- CsCu3CdF12 (R3m): DFT (r2SCAN) density ρ 3.99 g cm⁻³, signed distance to the hull of all other phases (positive above) -9 meV/atom, energy of cohesion 3.42 eV atom⁻¹
- LiPO3 (Aem2): DFT (r2SCAN) density ρ 2.40 g cm⁻³, signed distance to the hull of all other phases (positive above) 15 meV/atom, energy of cohesion 5.14 eV atom⁻¹; vs measured: LiPO3 (phase not stated): density 2.461 g/cm³
- AgAlSi2O6 (C2/c): DFT (PBE) magnetic moment per atom 0.00 Bohr magnetons per atom
- wolframite-type MnMoO4: r2SCAN+U density ρ 5.20 g cm⁻³, signed distance to the hull of all other phases (positive above) -81 meV/atom; vs measured: MnMoO4 (monoclinic, C2/m): density 4.05 g/cm³ (298 K)
- GeO2 (Cmcm): hybrid DFT (HSE06) cell volume per atom 10.3 Å^3/atom; vs measured: GeO2 (P42/mnm): volume 9.20 Å³/atom (diffraction)
- AgBiCl4 (I41/a): r2SCAN+rVV10 E_f -1.01 eV atom⁻¹
- rock-salt NbC (Fm-3m), (100) surface: DFT (r2SCAN) work function φ 3.65 eV; vs measured: NbC (Fm-3m): work function 3.8 eV
- CsReBr4 (C2/c): r2SCAN+rVV10 E_f -0.79 eV atom⁻¹; vs measured: Cs2Re2Br8 (phase not stated): formation enthalpy -1171 kJ/mol (from heat of oxidation in aqueous bromate, solution calorimetry)
- Li5CaYbBi3 (I4mm): DFT (r2SCAN) cell volume per atom 23.2 Å^3/atom
- Y3SiBi2 (Cmcm): DFT (r2SCAN) magnetic moment per atom 0.00 Bohr magnetons per atom
- LuOF (P4/nmm): r2SCAN+rVV10 cell volume per atom 12.5 Å^3/atom
- face-centered cubic Co: DFT (PBE) cell volume per atom 10.9 Å^3/atom; vs measured: volume 11.17 Å³/atom (diffraction)
- C14 Laves phase Mo2Ni3Si: DFT (r2SCAN) magnetic moment per atom 0.24 Bohr magnetons per atom
- MnNiBi (P4/nmm): r2SCAN+rVV10 magnetic moment per atom 1.48 Bohr magnetons per atom
- Rb4PdC16Cl6 (Cm): r2SCAN+rVV10 cell volume per atom 18.2 Å^3/atom
- LiVSe2 (P-3m1): DFT (r2SCAN) computed energy band gap 0.00 eV
- Be3(BO3)F3 (Cmc21): DD-r2SCANH DD-r²SCANH Eg(min. direct) − Eg(fundamental) 0.00 eV
- stannite-type CuMn2InSe4 (I-42m): DFT (r2SCAN) cell volume per atom 24.7 Å^3/atom
- RbKAg2Te2 (P4mm): HSEsol cell volume per atom 30.8 Å^3/atom
- Ti6CoSb (Pm-3): DFT (r2SCAN) largest local moment 1.30 μB, spontaneous magnetization 0.09 T, modulus of the electron spin polarization P(EF) 19 %, energy advantage of parallel spin alignment over the best alternative arrangement 10 meV per magnetic atom
- Ti6InPb (Fm-3m), spin polarisation off: DFT (r2SCAN) shear elastic modulus 52 GPa, Young's modulus of elasticity 136 GPa
- Li5Sn (P6/mmm): DFT (PBE) E_f -0.29 eV atom⁻¹
- α-CdSO4: r2SCAN+rVV10 E_f -1.58 eV atom⁻¹; vs measured: formation enthalpy -933.4 kJ/mol (single crystal, 298 K)
- KZnAs (P63/mmc): r2SCANh computed energy band gap 1.30 eV
- BeVO2(AsO4) (P1): DFT (r2SCAN) cell volume per atom 16.4 Å^3/atom
- LiZnP (P4/nmm): the learned potential PET-MAD, at its own relaxed structure and not DFT's mean atomic volume of the MLFF-optimized structure 15.79 Å^3/atom, E_f (MLIP energies, MLIP-relaxed geometries) -0.577 eV atom⁻¹, energy relative to competing phases from a machine-learning potential at its own optimized geometries 91 meV/atom; vs measured: LiZnP (F-43m): volume 16.08 Å³/atom (diffraction)
- CsCdBr3 (Pnma): HSEsol computed energy band gap 4.21 eV; vs measured: CsCdBr3 (P63/mmc): optical gap 4.1 eV (experimental value quoted from earlier work)
- MgMnO2(OH)2 (C2/c): DFT (PBE) E_f -1.74 eV atom⁻¹
- Cs2NaLi2I5 (C2/m): hybrid DFT (HSE06) computed minimum direct energy gap 4.99 eV
- LiCa2Si2 (P4/mbm): DFT (r2SCAN) cell volume per atom 23.7 Å^3/atom
- Ag2MgI4 (Fd-3m): DFT (PBE) magnetic moment per atom 0.00 Bohr magnetons per atom
- Li3MnCl6 (C2/m): r2SCAN+U computed minimum direct energy gap 0.61 eV